DFT results

| compound | symmetry | theory | result | observed |
|---|---|---|---|---|
| ZrI2Cl | Pmm2, No. 25 | DFT-HSE06 | calculated least direct gap 0.58 eV | - |
| HfAuIn | F-43m | DFT-r2SCAN | calculated band gap 0.5 eV | - |
| CsMnTcF6 (cesium manganese technetium fluoride) | Imma, No. 74 | DFT-r2SCAN | spin polarisation of a current along its best direction 0.0 %; largest altermagnetic splitting 0.00 eV; mean altermagnetic splitting 0.000 eV | - |
| KScSe2 (potassium scandium selenide) | R-3m, No. 166 | DFT-PBE | magnetic moment 0.0 μB per atom | - |
| AcBiFe2O6 (actinium bismuth iron oxide) | Imm2, No. 44 | r2SCAN+U | largest altermagnetic splitting 0.24 eV; mean altermagnetic splitting 0.042 eV; lead of the best altermagnetic order over the best other 70.5 meV per magnetic atom | - |
| Cr3O8 (chromium oxide) | P-3, No. 147 | DFT-r2SCAN | largest atomic moment 1.57 μB; magnetisation 0.00 T; lead of parallel spins over the best other order -3 meV per magnetic atom | - |
| B-type neodymium(III) oxide | - | DFT-r2SCAN | formation energy -3.6 eV per atom | Nd2O3 (P-3m1): formation enthalpy -1807 kJ/mol, or -3.745 eV/atom (powder, 298.15 K, assessed combustion and solution calorimetry) |
| Y3Pd2 | C2/m | DFT-r2SCAN | density 6.43 g/cm³; energy above competing phases -1 meV/atom; cohesive energy 4.86 eV/atom; states at Fermi level 0.71 per eV per atom | - |